Computed values

With HSE06, we obtain for dolomite-type MgSn(BO3)2 a calculated least direct gap of 5.93 eV and a calculated band gap with spin-orbit coupling of 5.84 eV.
Calculations on Pb2Ti3O8 (space group C2/m) with HSE06 yield a calculated least direct gap of 3.00 eV.
Calculations on Bi1 O6 V1 Zn2 (space group Pnma) with r2SCAN yield a calculated least direct gap of 3.05 eV. Experimentally, Bi1 O6 V1 Zn2 (P-1) has a band gap of 2.4 eV (powder, diffuse reflectance).
With HSE06, we obtain for CsAlS2 (space group C2/c) a calculated least direct gap of 4.68 eV and a calculated band gap with spin-orbit coupling of 4.67 eV.
Calculations on Ag1 Bi1 Cr2 O8 (space group I-4) with HSE06+D3 yield a calculated least direct gap of 2.68 eV, a density of 6.20 g/cm³ and an energy above competing phases of 56 meV/atom.
Calculations on orthorhombic ZnSiN2 (space group Pna21) with HSE06 yield a calculated least direct gap of 5.21 eV.
Calculations on ZnHPO4·H2O (space group P-1) with HSE06 yield a calculated least direct gap of 6.51 eV.
Calculations on As3 Ge2 Si1 (space group C2/m) with HSE06 yield a calculated least direct gap of 1.45 eV.